Relaxed structures from a DFT study of interstitial Mg in ZrSiO4 (I41/amd)

They can include metastable forms and reference structures, such as a clean host or a free molecule. Learned potentials proposed many of the starting structures, and made any amorphous part.

A periodic cell (MgO64Si16Zr16, charge +2), relaxed in r2SCAN with forces of up to 0.24 eV/Å left:
97
Lattice="6.6226 -6.6226 5.988 6.6226 6.6226 5.988 -6.6226 -6.6226 5.988" pbc="T T T"
O 1.23 -1.49 2.622
O -1.218 -1.734 2.65
Si 0.007 -1.637 3.721
Zr 3.363 1.668 3.76
O 3.333 -0.459 4.137
O 3.317 -2.893 4.175
O 0.069 -2.871 4.769
O -0.036 -0.42 4.794
Zr 0.022 -4.967 5.211
Si 3.309 -1.654 5.245
O 4.5 -4.971 5.642
O -2.075 -4.889 5.578
O 2.079 1.633 5.604
O 2.081 -4.988 5.669
O 4.526 1.66 5.662
O -4.574 -5.109 5.911
O 2.084 -1.652 6.304
O 4.529 -1.653 6.309
Si 3.299 -4.975 6.744
Si -3.168 -4.896 6.732
Zr -0.004 -1.663 6.727
Zr 6.613 -1.653 6.736
Si 3.282 1.644 6.71
Zr 6.453 4.818 6.673
O -0.039 -6.194 7.148
O -0.01 -3.755 7.145
O 6.502 -3.733 7.133
O 6.616 0.418 7.143
O 6.658 2.842 7.149
O 6.41 -6.186 7.172
Mg -4.973 -6.465 7.468
O -3.114 -6.185 7.786
O 3.333 -6.196 7.814
O 3.305 -3.757 7.817
O -3.204 -3.732 7.831
O 3.282 0.432 7.792
O 3.272 2.863 7.787
Zr 3.288 -8.284 8.245
Si -0.004 -4.974 8.218
Si 6.466 -4.899 8.23
Zr 3.298 -1.665 8.232
Si 6.627 1.619 8.224
Zr -3.163 -8.425 8.287
O 1.235 -8.269 8.648
O 7.825 -1.674 8.646
O -1.173 -8.325 8.667
O -1.233 -1.652 8.653
O 1.21 -1.651 8.658
O 5.382 -1.677 8.668
O 7.873 -5.112 9.046
O -1.206 -4.973 9.318
O 1.214 -4.989 9.292
O 5.396 1.647 9.266
O 7.84 1.623 9.3
O 5.373 -4.893 9.384
Si 0.047 -8.295 9.739
Si -0.014 -1.654 9.719
Si 6.611 -1.674 9.727
Zr 3.326 1.644 9.675
Zr 9.918 1.612 9.742
Zr 3.274 -4.968 9.751
O 9.879 -2.894 10.149
O 3.257 -9.53 10.161
O 3.319 -7.075 10.15
O 3.225 -2.87 10.19
O 9.911 -0.453 10.154
O 3.332 -0.419 10.168
O 0.036 -9.515 10.8
O 0.006 -7.074 10.796
O -0.025 -2.894 10.787
O 6.659 -2.909 10.788
O -0.037 -0.458 10.826
O 6.596 -0.453 10.8
Zr -0.071 -11.575 11.201
Si 3.306 -8.296 11.223
Zr 0 -5.009 11.204
Si 9.868 -1.675 11.21
Si 3.287 -1.638 11.239
Zr 6.586 -4.981 11.279
O 2.076 -4.998 11.651
O 4.519 -4.973 11.684
O 2.092 -8.298 12.304
O 4.536 -8.3 12.281
O 4.512 -1.735 12.31
O 11.089 -1.704 12.283
O 8.681 -1.648 12.301
O 2.062 -1.491 12.336
Si 3.289 -5.003 12.727
Zr 6.628 -1.661 12.705
O 6.634 -6.191 13.158
O 6.645 -3.758 13.163
O 3.301 -6.206 13.806
O 3.258 -3.779 13.802
Zr 3.306 -8.273 14.213
Si 6.634 -4.978 14.238
O 5.391 -4.963 15.288
O 7.835 -4.989 15.345

A periodic cell (MgO64Si16Zr16), relaxed in r2SCAN with forces of up to 0.24 eV/Å left:
97
Lattice="6.6226 -6.6226 5.988 6.6226 6.6226 5.988 -6.6226 -6.6226 5.988" pbc="T T T"
O -1.181 -1.65 2.676
O 1.228 -1.692 2.66
Zr 3.288 1.641 3.725
Si 0.052 -1.865 3.751
O 3.285 -2.888 4.147
O 3.308 -0.444 4.142
O -0.042 -0.489 4.676
O 0.032 -3.009 4.838
Zr 0.003 -5.148 5.216
Si 3.303 -1.666 5.212
O -4.514 -4.971 5.64
O 4.519 -4.924 5.645
O 4.514 1.662 5.636
O 2.089 -5.052 5.682
O -2.083 -4.992 5.677
O 2.083 1.627 5.669
O 4.525 -1.667 6.275
O 2.068 -1.647 6.259
Zr 6.656 4.913 6.578
Si -3.325 -4.977 6.731
Si 3.328 -4.977 6.734
Zr 0.001 -1.748 6.735
Zr 6.633 -1.611 6.668
Si 3.314 1.645 6.727
O 6.593 -6.358 6.945
O 6.644 -3.74 7.061
O 6.595 0.454 7.088
O -0.016 -6.235 7.155
O 0.003 -3.803 7.153
O 6.616 2.853 7.164
O -3.336 -6.195 7.807
O 3.457 -6.191 7.82
O -3.375 -3.755 7.805
O 3.271 -3.754 7.8
O 3.298 0.43 7.79
O 3.309 2.861 7.801
Zr -3.296 -8.294 8.209
Zr 3.296 -8.313 8.209
Si -0.018 -5.012 8.22
Zr 3.347 -1.642 8.204
Si 6.622 1.619 8.22
O -1.222 -1.753 8.609
O 1.232 -1.737 8.595
O 5.368 -1.486 8.627
O 7.909 -1.357 8.6
O -1.218 -8.316 8.657
O 1.236 -8.288 8.662
Mg 6.171 -6.367 8.742
Si 6.697 -3.871 8.672
O -1.242 -4.999 9.284
O 1.21 -5.031 9.284
O 7.749 -5.014 9.318
O 5.385 -4.749 9.337
O 5.404 1.613 9.294
O 7.849 1.609 9.284
Si 6.672 -1.845 9.644
Si 0.005 -8.328 9.722
Zr 3.268 -4.931 9.74
Si 0.011 -1.735 9.651
Zr 3.307 1.637 9.736
Zr 9.944 1.633 9.732
O 3.339 -9.497 10.122
O 3.375 -7.046 10.126
O 3.346 -2.87 10.143
O 9.834 -2.888 10.136
O 3.292 -0.437 10.147
O 10.007 -0.45 10.157
O 0.021 -2.948 10.732
O 0.019 -0.509 10.68
O 0.014 -9.534 10.784
O -0.011 -7.08 10.768
O 6.643 -0.562 10.765
O 6.628 -2.894 11.029
Si 3.34 -8.275 11.192
Zr -0.021 -5 11.214
Si 3.339 -1.652 11.214
Si 9.931 -1.673 11.215
Zr 0.003 -11.683 11.295
Zr 6.618 -4.97 11.387
O 2.085 -4.968 11.644
O 4.524 -4.982 11.658
O 2.107 -8.257 12.241
O 4.554 -8.303 12.263
O 11.156 -1.751 12.274
O 2.115 -1.702 12.272
O 4.534 -1.637 12.308
O 8.737 -1.624 12.32
Si 3.304 -4.969 12.724
Zr 6.624 -1.691 12.734
O 6.617 -6.252 13.162
O 6.634 -3.811 13.241
O 3.351 -6.186 13.784
O 3.31 -3.753 13.791
Zr 3.291 -8.255 14.191
Si 6.626 -5.053 14.28
O 5.397 -5.041 15.32
O 7.862 -5.045 15.31

A periodic cell (MgO64Si16Zr16, charge -1, atomic moments summing to 0.8 μB), relaxed in r2SCAN with forces of up to 0.20 eV/Å left:
97
Lattice="6.6226 -6.6226 5.988 6.6226 6.6226 5.988 -6.6226 -6.6226 5.988" pbc="T T T"
O -1.171 -1.659 2.67
O 1.236 -1.711 2.654
Si 0.058 -1.875 3.745
Zr 3.279 1.639 3.736
O 3.308 -0.457 4.138
O 3.287 -2.894 4.153
O -0.037 -0.513 4.674
O 0.033 -3.016 4.837
Zr 0.004 -5.146 5.221
Si 3.304 -1.669 5.213
O -4.517 -4.973 5.643
O 4.521 -4.925 5.649
O 4.524 1.657 5.641
O 2.094 -5.053 5.684
O -2.087 -4.992 5.676
O 2.101 1.621 5.67
O 4.526 -1.669 6.276
O 2.072 -1.649 6.262
Zr 6.654 4.911 6.579
Si -3.326 -4.977 6.732
Si 3.331 -4.976 6.738
Zr 0.001 -1.737 6.73
Zr 6.632 -1.609 6.67
Si 3.322 1.64 6.727
O 6.591 -6.361 6.952
O 6.644 -3.738 7.058
O 6.593 0.453 7.092
O -0.021 -6.232 7.153
O -0.001 -3.796 7.154
O 6.614 2.856 7.166
O -3.337 -6.197 7.803
O 3.463 -6.187 7.821
O -3.375 -3.75 7.799
O 3.272 -3.744 7.791
O 3.303 0.423 7.792
O 3.318 2.85 7.804
Zr -3.294 -8.294 8.209
Zr 3.3 -8.313 8.21
Si -0.023 -5.009 8.22
Zr 3.349 -1.645 8.211
Si 6.621 1.621 8.217
O -1.222 -1.749 8.609
O 1.233 -1.73 8.593
O 5.371 -1.481 8.627
O 7.911 -1.345 8.6
O -1.222 -8.317 8.659
O 1.229 -8.298 8.659
Si 6.702 -3.869 8.671
Mg 6.15 -6.366 8.75
O -1.247 -4.998 9.28
O 1.203 -5.03 9.279
O 7.744 -5.021 9.302
O 5.386 -4.733 9.327
O 5.405 1.612 9.294
O 7.848 1.611 9.281
Si 6.677 -1.843 9.644
Si 0.012 -1.729 9.649
Si 0.003 -8.335 9.719
Zr 3.273 -4.934 9.748
Zr 3.306 1.642 9.729
Zr 9.945 1.632 9.733
O 3.339 -9.504 10.134
O 3.366 -7.058 10.125
O 3.344 -2.853 10.138
O 9.831 -2.876 10.131
O 3.292 -0.428 10.152
O 10.009 -0.446 10.159
O 0.024 -2.936 10.731
O 0.019 -0.503 10.678
O 0.012 -9.54 10.783
O -0.01 -7.094 10.772
O 6.643 -0.555 10.76
O 6.638 -2.878 11.024
Si 3.337 -8.278 11.194
Zr -0.018 -5 11.203
Si 9.93 -1.67 11.215
Si 3.338 -1.646 11.214
Zr 0.002 -11.683 11.295
Zr 6.62 -4.978 11.377
O 2.075 -4.969 11.656
O 4.51 -4.986 11.658
O 2.106 -8.262 12.246
O 4.551 -8.302 12.267
O 11.161 -1.751 12.266
O 2.113 -1.697 12.27
O 4.532 -1.632 12.308
O 8.738 -1.615 12.318
Si 3.3 -4.97 12.724
Zr 6.629 -1.696 12.731
O 6.616 -6.254 13.173
O 6.626 -3.802 13.247
O 3.349 -6.186 13.787
O 3.309 -3.755 13.795
Zr 3.291 -8.256 14.196
Si 6.624 -5.046 14.276
O 5.398 -5.038 15.322
O 7.858 -5.041 15.311

A periodic cell (MgO64Si16Zr16, charge +1, atomic moments summing to 0.8 μB), relaxed in r2SCAN with forces of up to 0.16 eV/Å left:
97
Lattice="6.6226 -6.6226 5.988 6.6226 6.6226 5.988 -6.6226 -6.6226 5.988" pbc="T T T"
Mg 1.646 0.118 1.487
O 1.211 -1.528 2.631
O -1.242 -1.73 2.676
Si -0.005 -1.646 3.725
Zr 3.362 1.666 3.755
O 3.316 -2.902 4.196
O 3.322 -0.445 4.154
O 0.058 -2.876 4.781
O -0.033 -0.424 4.798
Zr 0.021 -4.973 5.213
Si 3.307 -1.654 5.242
O 4.499 -4.966 5.639
O -2.08 -4.881 5.578
O 2.077 1.636 5.611
O 2.076 -4.988 5.673
O 4.52 1.653 5.66
O -4.578 -5.112 5.906
O 2.083 -1.65 6.308
O 4.526 -1.648 6.311
Si 3.299 -4.973 6.739
Si -3.177 -4.886 6.731
Zr -0.006 -1.664 6.728
Zr 6.617 -1.65 6.731
Si 3.283 1.644 6.712
Zr 6.479 4.839 6.686
O -0.037 -6.185 7.145
O 6.511 -3.714 7.139
O 6.646 2.806 7.143
O 6.399 -6.149 7.172
O -0.015 -3.752 7.152
O 6.617 0.4 7.153
O -3.108 -6.15 7.788
O 3.331 -6.186 7.816
O 3.308 -3.753 7.81
O -3.215 -3.715 7.822
O 3.282 0.43 7.791
O 3.27 2.857 7.792
Zr 3.302 -8.282 8.228
Si -0.006 -4.973 8.223
Si 6.471 -4.886 8.23
Zr 3.3 -1.667 8.232
Si 6.624 1.609 8.225
Zr -3.185 -8.409 8.273
O 7.823 -1.675 8.648
O -1.142 -8.309 8.662
O 1.257 -8.265 8.657
O 5.38 -1.676 8.672
O -1.231 -1.647 8.65
O 1.211 -1.65 8.654
O 7.873 -5.111 9.055
O -1.206 -4.968 9.322
O 1.217 -4.989 9.288
O 5.393 1.635 9.271
O 7.833 1.613 9.306
O 5.375 -4.882 9.384
Si 0.058 -8.289 9.738
Zr 3.275 -4.973 9.748
Si -0.012 -1.654 9.72
Si 6.61 -1.674 9.729
Zr 3.325 1.643 9.682
Zr 9.916 1.631 9.73
O 9.871 -2.891 10.149
O 9.901 -0.449 10.148
O 3.257 -9.534 10.163
O 3.321 -7.074 10.152
O 3.236 -2.875 10.178
O 3.328 -0.424 10.164
O 0.045 -9.514 10.798
O 0.016 -7.07 10.802
O -0.023 -2.903 10.765
O 6.661 -2.912 10.785
O 6.597 -0.452 10.797
O -0.025 -0.444 10.808
Zr -0.07 -11.58 11.208
Si 3.307 -8.297 11.22
Zr 0.001 -4.99 11.218
Si 9.858 -1.668 11.212
Si 3.3 -1.647 11.237
Zr 6.588 -4.981 11.27
O 2.083 -5.009 11.644
O 4.522 -4.986 11.678
O 2.094 -8.298 12.302
O 4.538 -8.3 12.277
O 4.538 -1.729 12.284
O 11.058 -1.689 12.288
O 8.659 -1.644 12.293
O 2.085 -1.531 12.33
Si 3.293 -5.013 12.725
Zr 6.616 -1.659 12.72
O 6.635 -6.192 13.158
O 6.647 -3.764 13.159
O 3.299 -6.223 13.796
O 3.272 -3.816 13.808
Zr 3.302 -8.271 14.218
Si 6.633 -4.978 14.237
O 5.397 -4.97 15.29
O 7.839 -4.987 15.338

A periodic cell (MgO64Si16Zr16), relaxed in r2SCAN with forces of up to 0.28 eV/Å left:
97
Lattice="6.6226 -6.6226 5.988 6.6226 6.6226 5.988 -6.6226 -6.6226 5.988" pbc="T T T"
O 1.233 -1.678 2.701
O -1.196 -1.615 2.668
Si -0.005 -1.643 3.757
Zr 3.319 1.585 3.762
O 3.314 -2.902 4.183
O 3.318 -0.47 4.181
O -0.038 -2.861 4.833
O -0.022 -0.422 4.831
Zr 0.018 -4.959 5.24
Si 3.311 -1.678 5.248
O 2.091 1.585 5.628
O 4.547 1.59 5.626
O 2.093 -4.974 5.684
O 4.55 -4.965 5.687
O -4.492 -4.906 5.695
O -2.098 -4.934 5.689
O 2.086 -1.676 6.313
O 4.535 -1.681 6.315
Si 3.319 -4.993 6.745
Zr 0.004 -1.635 6.748
Zr 6.604 -1.622 6.75
Si 3.32 1.599 6.673
Si -3.285 -5.166 6.775
Zr 6.626 4.969 6.762
O -0.02 -6.173 7.157
O 6.665 -6.165 7.151
O -0.007 -3.724 7.158
O 6.66 -3.718 7.158
O 6.692 0.455 7.166
O 6.586 2.891 7.179
O -3.314 -3.791 7.716
O 3.323 2.828 7.698
O 3.321 -6.195 7.812
O 3.314 -3.746 7.794
O 3.322 0.39 7.757
O -3.301 -6.311 7.854
Zr -3.305 -8.442 8.231
Si -0.008 -4.95 8.223
Si 6.65 -4.946 8.222
Zr 3.311 -1.664 8.241
Si 6.649 1.672 8.241
Zr 3.32 -8.344 8.32
O -1.219 -8.313 8.689
O 1.211 -8.232 8.663
O -1.216 -1.654 8.687
O 7.847 -1.653 8.686
O 1.219 -1.628 8.66
O 5.411 -1.627 8.665
O 7.87 -4.956 9.288
O -1.235 -4.95 9.279
O 1.217 -4.945 9.283
O 5.421 -4.939 9.276
O 5.424 1.609 9.3
O 7.844 1.7 9.339
Zr 3.326 1.632 9.584
Si 0.016 -8.264 9.748
Zr 3.322 -4.898 9.685
Si 0.012 -1.637 9.747
Si 6.621 -1.635 9.749
Zr 9.943 1.643 9.766
O 3.32 -9.642 9.94
O 3.321 -7.027 10.079
O 3.313 -2.833 10.101
O 9.939 -2.916 10.195
O 3.313 -0.426 10.185
O 9.944 -0.479 10.269
O 0.073 -9.482 10.827
O 0.001 -7.038 10.815
O -0.018 -2.855 10.807
O 6.658 -2.853 10.809
O 0.009 -0.421 10.819
O 6.629 -0.418 10.818
Zr -0.004 -11.586 11.224
Zr 0.038 -4.924 11.219
Zr 6.599 -4.926 11.222
Si 3.318 -1.668 11.232
Si 9.941 -1.717 11.312
O 2.05 -4.728 11.636
O 4.596 -4.69 11.63
Si 3.337 -7.164 11.69
Mg 3.182 -9.667 11.774
O 2.108 -8.152 12.335
O 4.482 -8.237 12.333
O 2.096 -1.681 12.302
O 4.54 -1.677 12.3
O 8.71 -1.702 12.347
O 11.175 -1.704 12.343
Si 3.332 -5.136 12.66
Zr 6.634 -1.657 12.748
O 6.55 -6.175 13.154
O 6.688 -3.734 13.17
O 3.325 -3.855 13.783
O 3.314 -6.184 14.044
Si 6.617 -4.957 14.228
Zr 3.319 -8.256 14.409
O 7.842 -5.021 15.29
O 5.422 -4.921 15.328

A periodic cell (MgO64Si16Zr16, charge -1, atomic moments summing to 0.8 μB), relaxed in r2SCAN with forces of up to 0.38 eV/Å left:
97
Lattice="6.6226 -6.6226 5.988 6.6226 6.6226 5.988 -6.6226 -6.6226 5.988" pbc="T T T"
O -1.264 -1.619 2.739
O 1.171 -1.612 2.779
Si -0.053 -1.626 3.82
Zr 3.316 1.661 3.757
O 3.257 -2.863 4.148
O 3.255 -0.412 4.16
O -0.062 -2.857 4.866
O -0.055 -0.406 4.877
Si 3.251 -1.641 5.204
Zr 0.043 -4.965 5.277
O -4.511 -4.968 5.675
O -2.066 -5.014 5.691
O 2.117 -4.905 5.681
O 4.546 -4.946 5.673
O 2.067 1.659 5.692
O 4.476 1.676 5.677
O 4.483 -1.641 6.246
O 2.041 -1.65 6.306
Si 3.333 -4.955 6.741
Zr 6.604 -1.64 6.739
Si -3.297 -4.968 6.75
Zr -0.065 -1.633 6.766
Si 3.279 1.672 6.754
Zr 6.595 5.041 6.863
O 0.068 -6.157 7.236
O 6.614 -6.141 7.2
O -0.004 -3.716 7.202
O 6.686 -3.73 7.152
O 6.644 0.462 7.181
O 6.571 2.905 7.193
O -3.314 -6.163 7.836
O 3.336 -6.197 7.793
O -3.306 -3.732 7.811
O 3.321 -3.743 7.808
O 3.28 0.441 7.799
O 3.308 2.871 7.844
Zr 3.292 -1.64 8.139
Zr -3.393 -8.261 8.161
Zr 3.294 -8.288 8.271
Si 0.028 -4.921 8.286
Si 6.678 -4.913 8.251
Si 6.629 1.683 8.255
O 5.405 -1.663 8.449
O -1.246 -8.265 8.681
O 1.204 -8.293 8.694
O -1.289 -1.601 8.674
O 7.74 -1.617 8.717
O 1.198 -1.672 8.752
O -1.221 -4.956 9.321
O 7.891 -4.962 9.314
O 5.478 -4.893 9.323
O 5.415 1.617 9.333
O 7.859 1.744 9.309
O 1.239 -4.855 9.371
Si -0.039 -8.289 9.746
Zr 3.405 -5.023 9.699
Si -0.097 -1.569 9.746
Zr 3.314 1.64 9.748
Zr 9.933 1.679 9.742
Si 6.428 -1.584 9.834
O 3.545 -2.827 10.121
O 3.35 -0.427 10.108
O 3.307 -9.518 10.195
O 3.264 -7.086 10.185
O 9.908 -2.857 10.176
O 9.91 -0.415 10.2
O -0.021 -9.51 10.805
O -0.011 -7.079 10.814
O 6.808 -2.883 10.847
O -0.02 -2.813 10.813
Si 4.379 -1.516 10.804
O -0.063 -0.379 10.829
O 6.938 -0.339 10.866
Mg 1.908 -2.911 11.041
Zr 0.016 -11.565 11.25
Si 3.288 -8.296 11.259
Zr -0.08 -5.016 11.263
Zr 6.645 -4.91 11.252
Si 9.92 -1.646 11.259
O 4.562 -5.002 11.68
O 2.123 -4.797 11.672
O 2.07 -8.29 12.331
O 4.5 -8.27 12.329
O 11.145 -1.661 12.321
O 8.746 -1.671 12.379
O 4.539 -1.602 12.416
O 1.943 -1.691 12.46
Si 3.351 -4.963 12.747
Zr 6.677 -1.628 12.787
O 6.644 -6.183 13.201
O 6.626 -3.73 13.192
O 3.261 -6.186 13.801
O 3.371 -3.749 13.812
Zr 3.177 -8.27 14.268
Si 6.624 -4.953 14.252
O 5.396 -4.961 15.307
O 7.845 -4.956 15.32

A periodic cell (MgO64Si16Zr16, charge -1, atomic moments summing to 0.8 μB), relaxed in r2SCAN with forces of up to 0.24 eV/Å left:
97
Lattice="6.6226 -6.6226 5.988 6.6226 6.6226 5.988 -6.6226 -6.6226 5.988" pbc="T T T"
O -1.242 -1.681 2.697
O 1.216 -1.634 2.679
Zr 3.301 1.756 3.632
Si -0.006 -1.645 3.742
O 3.271 -2.842 4.171
O 3.313 -0.394 4.158
O 0.002 -2.866 4.809
O -0.023 -0.419 4.798
Zr -0.034 -4.962 5.223
Si 3.287 -1.598 5.224
O -4.504 -5.216 5.594
O -2.099 -4.991 5.59
O 2.088 1.732 5.616
O 4.541 1.739 5.627
O 2.057 -4.952 5.667
O 4.486 -4.892 5.662
Si -3.188 -6.023 6.282
O 2.065 -1.613 6.284
O 4.5 -1.64 6.289
Si 3.276 -4.923 6.734
Zr 0.007 -1.651 6.733
Si 3.311 1.737 6.671
Zr 6.669 4.958 6.729
Zr 6.562 -1.558 6.752
O -0.009 -3.756 7.136
O 6.807 -3.758 7.142
O 6.616 0.509 7.142
O -0.066 -6.2 7.163
O 6.561 -6.203 7.156
O 6.615 2.916 7.16
O 3.317 0.499 7.708
O 3.304 -6.138 7.799
O 3.273 -3.708 7.81
O 3.302 2.943 7.783
O -3.262 -6.18 7.894
O -3.429 -3.581 7.908
Zr 3.315 -8.193 8.223
Si -0.015 -4.966 8.218
Si 6.621 -4.982 8.215
Zr 3.311 -1.619 8.202
Si 6.622 1.703 8.22
Zr -3.301 -8.321 8.267
O 1.22 -1.702 8.619
O 5.41 -1.669 8.647
O -1.205 -8.349 8.712
O 1.242 -8.25 8.668
O -1.197 -1.65 8.663
O 7.852 -1.562 8.666
O 1.22 -4.963 9.279
O 7.817 -5.032 9.3
O -1.218 -4.934 9.294
O 5.391 -4.883 9.265
O 5.391 1.708 9.267
O 7.821 1.666 9.309
Zr 3.308 1.675 9.608
Zr 3.307 -4.813 9.745
Si 0.032 -1.701 9.715
Si 6.629 -1.643 9.722
Zr 9.913 1.689 9.725
Si 0.037 -8.295 9.753
O 3.293 -0.426 9.914
O 3.37 -6.977 10.12
O 3.333 -2.757 10.184
O 9.965 -2.809 10.221
O 9.959 -0.376 10.192
O 3.228 -9.483 10.287
O 0.144 -9.5 10.846
O -0.015 -7.046 10.786
O -0.007 -2.911 10.782
O 6.7 -2.876 10.771
O 0.044 -0.501 10.787
O 6.553 -0.437 10.809
Zr -0.072 -11.675 11.165
Si 3.385 -8.143 11.216
Zr -0.015 -4.957 11.21
Zr 6.633 -4.955 11.212
Si 9.951 -1.589 11.268
Si 3.37 -1.448 11.303
O 2.094 -4.934 11.64
O 4.538 -4.927 11.657
O 2.14 -8.18 12.285
O 4.576 -8.203 12.294
O 4.614 -1.966 12.333
O 2.067 -1.824 12.312
O 8.718 -1.582 12.314
O 11.168 -1.589 12.33
Mg 2.063 -10.13 12.367
Si 3.308 -4.937 12.721
Zr 6.607 -1.69 12.736
O 6.626 -6.189 13.129
O 6.675 -3.756 13.133
O 3.303 -6.157 13.789
O 3.274 -3.762 13.841
Si 6.618 -4.972 14.193
Zr 3.357 -8.235 14.303
O 5.381 -4.968 15.251
O 7.833 -4.968 15.258

A periodic cell (MgO64Si16Zr16), relaxed in r2SCAN with forces of up to 0.29 eV/Å left:
97
Lattice="6.6226 -6.6226 5.988 6.6226 6.6226 5.988 -6.6226 -6.6226 5.988" pbc="T T T"
O -1.272 -1.612 2.745
O 1.164 -1.617 2.785
Zr 3.304 1.665 3.738
Si -0.057 -1.628 3.826
O 3.257 -2.861 4.148
O 3.256 -0.403 4.164
O -0.069 -2.859 4.872
O -0.059 -0.405 4.881
Si 3.251 -1.638 5.203
Zr 0.04 -4.969 5.276
O -4.515 -4.966 5.674
O -2.07 -5.014 5.687
O 2.116 -4.912 5.681
O 4.549 -4.947 5.673
O 2.092 1.663 5.682
O 4.51 1.669 5.678
O 4.489 -1.631 6.242
O 2.044 -1.651 6.31
Si -3.299 -4.965 6.748
Si 3.334 -4.957 6.737
Zr 6.605 -1.654 6.751
Zr -0.066 -1.635 6.769
Si 3.294 1.671 6.753
Zr 6.585 5.049 6.879
O 0.073 -6.157 7.243
O 6.603 -6.141 7.197
O -0.001 -3.716 7.207
O 6.674 -3.733 7.156
O 6.655 0.473 7.155
O 6.562 2.894 7.177
O -3.31 -6.157 7.839
O 3.336 -6.184 7.815
O 3.322 -3.751 7.815
O -3.308 -3.729 7.811
O 3.29 0.442 7.797
O 3.321 2.87 7.84
Zr 3.293 -1.635 8.131
Zr -3.392 -8.255 8.171
Zr 3.295 -8.303 8.255
Si 0.037 -4.92 8.287
Si 6.665 -4.919 8.25
Si 6.628 1.681 8.253
O 5.404 -1.657 8.45
O -1.239 -8.25 8.685
O 1.213 -8.281 8.7
O -1.287 -1.616 8.673
O 7.739 -1.619 8.712
O 1.21 -1.69 8.773
O -1.199 -4.958 9.344
O 7.868 -4.97 9.322
O 5.445 -4.916 9.316
O 5.412 1.606 9.327
O 7.856 1.743 9.305
O 1.26 -4.847 9.373
Si -0.033 -8.277 9.747
Zr 3.421 -5.037 9.685
Si -0.099 -1.586 9.748
Zr 9.935 1.683 9.739
Si 6.432 -1.596 9.833
Zr 3.314 1.633 9.753
O 3.546 -2.875 10.12
O 3.347 -0.452 10.107
O 3.308 -9.502 10.186
O 3.259 -7.053 10.193
O 9.912 -2.862 10.177
O 9.909 -0.416 10.19
O -0.022 -9.492 10.813
O 0.012 -7.042 10.807
O 6.807 -2.9 10.841
O -0.007 -2.85 10.812
Si 4.381 -1.539 10.801
O -0.067 -0.402 10.837
O 6.925 -0.348 10.868
Mg 1.918 -2.845 11.043
Zr 0.015 -11.571 11.246
Si 3.288 -8.288 11.259
Zr -0.098 -5.027 11.271
Zr 6.656 -4.917 11.269
Si 9.917 -1.644 11.254
O 4.538 -5.006 11.655
O 2.104 -4.749 11.662
O 2.065 -8.279 12.324
O 4.498 -8.26 12.328
O 11.142 -1.662 12.319
O 8.744 -1.668 12.378
O 4.535 -1.61 12.414
O 1.937 -1.667 12.479
Si 3.34 -4.95 12.743
Zr 6.676 -1.629 12.789
O 6.646 -6.184 13.202
O 6.625 -3.733 13.191
O 3.247 -6.18 13.785
O 3.375 -3.742 13.809
Zr 3.177 -8.267 14.266
Si 6.626 -4.956 14.255
O 5.4 -4.965 15.313
O 7.848 -4.957 15.323
